Calculated properties

| Compound | Symmetry | System | Functional | Remark | Result | lab value |
|---|---|---|---|---|---|---|
| GST (Ge₂Sb₂Te₅) | Cm | - | DFT (PBEsol) | - | E_form -0.06 eV atom⁻¹ | Ge2Sb2Te5 (layered tetradymite-like, P-3m1): formation enthalpy -96.16 kJ/mol (298 K, silver-saturated, extrapolated from 455-505 K, EMF of galvanic cells) |
| WCrSe₄ | P6̄m2 | +4.5% shear strain between [1-100] and [0001] | rev-vdW-DF2 | - | calculated lowest direct bandgap 0.438 eV | - |
| Hg2PBr | P3m1 | - | SCAN | - | calculated band gap 0.00 eV | - |
| In₄GaAsSb₄ | R3̄m | at 2 GPa | PET-OMat-S (machine-learned potential) | - | mean atomic volume 25.9 A^3/atom | - |
| Lu₁₂Ni₂In₃ | I4/mmm | - | DFT (PBE) | - | cell length a 9.469 angstrom; unit-cell edge length c 9.704 angstrom | - |
| B1 sodium bromide | - | +1.2% biaxial strain in the (001) plane | PET-OMat-S+D3(BJ) (machine-learned potential) | - | min. optical phonon freq. at Γ (imag. as negative) 133.5 cm-1 | - |
| BaSrHfTiO₆ | F4̄3m | - | DFT (PBEsol) | - | polycrystalline Poisson's ratio ν (Hill average) 0.249; speed of sound (longitudinal, polycrystalline) 6.803 km/s; vt (polycrystal) 3.934 km/s; elastic Debye temperature θD 552.2 K | - |
| CaCo₂SnO₆ | R32 | at 9 GPa | DFT (PBEsol) | - | mean atomic volume 9.4 A^3/atom | - |
| RbBiSe₂ | R3̄m | - | PBE+D3(BJ) | doubtful | hole conductivity effective mass (directional harmonic mean) 0.811 m0 | - |
| MoSSe | - | freestanding sheet | DFT (PBE) | - | calculated lowest direct bandgap 1.704 eV | - |
| cubic titanium dioxide | Fm3̄m | - | DFT (PBE) | - | calculated lowest direct bandgap 1.843 eV | TiO2 (anatase, I41/amd): smallest direct gap 3.98 eV (experiment quoted from earlier work) |
| Bi2ScAlO6 | P-6m2 | - | MACE-MPA-0 (machine-learned potential) | without LO-TO splitting | ω_max(Γ) 697 cm-1 | - |